Calculated properties

HSE06@PBE run on Hf5S6Se4 (space group P3m1), Zr incorporated on the Hf sublattice (site 4 of 5), substitution level 1/15 finished: computed max. energy gap near EF = 0.912 eV, computed energy gap between occupied and unoccupied states = 0.912 eV [expt.: undoped HfS1.2Se0.8 (alloy, CdI2-type layered hexagonal, P-3m1): band gap 1.66 eV (300 K, optical absorption)]
r2SCAN+D3(BJ) run on MgO3Zn2 (space group Pmm2), Y incorporated on the Mg sublattice, substitution level 1/8 finished: substitution energy E_sub = -0.54 eV
optB88-vdW run on MoN3TaW (space group P3m1), Bi incorporated on the Ta sublattice, substitution level 1/4 (remark: doubtful: it includes the strain energy of another functional's geometry) finished: substitution energy E_sub = 7.36 eV
PBE+D4 run on Bi2Sb2Se3STe2 (space group Pm), sheet, 1 layer finished: computed Eg (direct) = 1.288 eV